Calculated properties

hcp magnesium metal (P6$_3$/mmc); CHGNet 0.3.0 (machine-learned potential); V/N 22.8 Å^3/atom; vs lab value: volume 23.24 Å³/atom (diffraction)
MgSc3Ru2 (P4/mmm); vdW-DF-cx; V/N 18.6 Å^3/atom
Ag$_2$Cl$_6$NaY (R-3); evGW@r2SCAN; calculated E$_g$ (direct) 6.377 eV
CuTi$_3$ (Immm); PBEsol+DMFT; max. long-lived d moment (PM state) 0.336 μB; max. d-shell μ$_{inst}$ 1.702 μB; quasi-particle mass in units of the bare band mass 1.326
CaCo$_2$NSi$_2$ (I4/mmm); MS-PBEl; V/N 13.7 Å^3/atom
lithia (Li$_2$O) (Fm-3m), ε_[001] = +0.5%, uniaxial; WC; V/N 8.4 Å^3/atom; vs lab value: unstrained Li2O (Fm-3m): volume 8.22 Å³/atom (diffraction)
Ag$_2$GeMgSeTe$_3$ (Cm); OFR2 (remark: doubtful: it includes the strain energy of another functional's geometry); enthalpy of formation -0.30 eV/atom
AsKO$_5$Zr (C2/c); LDA (remark: doubtful: it includes the strain energy of another functional's geometry); enthalpy of formation -2.58 eV/atom
Hf$_3$PtSe$_8$ (P-3m1), under biaxial strain of +1.6% in the (0001) plane, other dimensions fixed; rVV10; softest optical mode frequency at q = 0 (negative if unstable) 14.36 cm⁻¹
fluorine (F) (I4/m), at a pressure of 0.5 GPa; PBEsol+D3(BJ); softest optical mode frequency at q = 0 (negative if unstable) 19.20 cm⁻¹
Bi$_2$Eu$_3$ (P-3m1); r2SCAN; enthalpy of formation -1.04 eV/atom
BrCl$_3$Cs$_2$Sn (I4mm); PBEsol; electron band mass 0.24 m_e
NiPdTi$_5$V (Pmm2); HSE06; V/N 14.9 Å^3/atom
Cu3Au-type Pt$_3$Ti, at a pressure of 8 GPa; PET-OMat-S (machine-learned potential); softest optical mode frequency at q = 0 (negative if unstable) 111.6 cm⁻¹
BeCd$_2$Te$_4$Zn (I-4); PBEsol; softest optical mode frequency at q = 0 (negative if unstable) 43.63 cm⁻¹; direction-averaged optical dielectric constant 8.649; lattice thermal conductivity (κ$_{xx}$ + κ$_{yy}$ + κ$_{zz}$)/3 at 300 K 5.798 W m-1 K-1; lattice contribution to the thermal conductivity normal to the c axis at 300 K 6.126 W m-1 K-1; lattice thermal conductivity κ$_L$ along c at 300 K 5.141 W m-1 K-1; κ$_l$,avg (300 K, no isotope scattering) 5.934 W m-1 K-1
NbW$_6$ (R-3m); HSE12s; calculated band gap 0.00 eV